According to LDA, a freestanding sheet of ZnMnCl$_{4}$ has an ionization energy of 6.19 eV.
At the PBEsol level, ZrHfAs$_{2}$ (space group P-6m2) shows a density of states within about 0.4 eV of the Fermi level of 0.338 states/eV per atom.
At the PBE level, Sb at the Bi position in BiPtY (space group F-43m) (1 out of 8) shows a substitution energy of -0.47 eV.
According to HSE06@PBE, NaRbF$_{2}$ (110) (space group P4/mmm) (t$_{film}$ = 10.6 Å) has an ionization energy of 7.20 eV.
At the r2SCAN level, double perovskite WMgBa$_{2}$O$_{6}$ shows a lattice constant a of 8.114 Å. As measured, it has a = 8.112 Å (single crystal, 300 K, single-crystal X-ray diffraction).
At the PBEsol level, MgGeN$_{2}$ (11-20) (space group P3m1) (t$_{film}$ = 9.6 Å) shows a surface energy of 1.18 J/m2.
According to LDA, Ti2SiGe (space group C2/m) has a bulk modulus of 139 GPa.
According to r2SCAN+D3(BJ), a sheet of skippenite (Bi2Se2Te) (space group R-3m) (1 layer) has a cleavage energy of 0.32 J/m2.
At the PBE level, the (110) facet of TiO$_{2}$ (anatase) (t$_{film}$ = 5.4 Å) shows an ionization energy of 7.26 eV. When TiO2 (anatase, I41/amd) is measured, the ionisation energy is 7.3 eV (valence band maximum relative to vacuum).
According to Tersoff (force field), the (001) facet of moganite (SiO$_{2}$) (space group C2/c) (t$_{film}$ = 3.4 Å) has a surface energy of 2.50 J/m2. As measured, SiO2 (amorphous) has a mean surface energy of 0.259 J/m² (296 K, heat of solution).
According to PBEsol, In$_{3}$ScY$_{2}$N$_{6}$ (space group C2) has a shear modulus (Hill average) of 99.20 GPa, a Young's modulus (Hill average) of 250.7 GPa and a Poisson's ratio (Hill average) of 0.264.
At the HSE06@PBE level, a freestanding sheet of InBi$_{2}$SbTe$_{6}$ shows a theoretical widest gap near the Fermi level of 0.949 eV and a theoretical gap between filled and empty levels of 0.949 eV.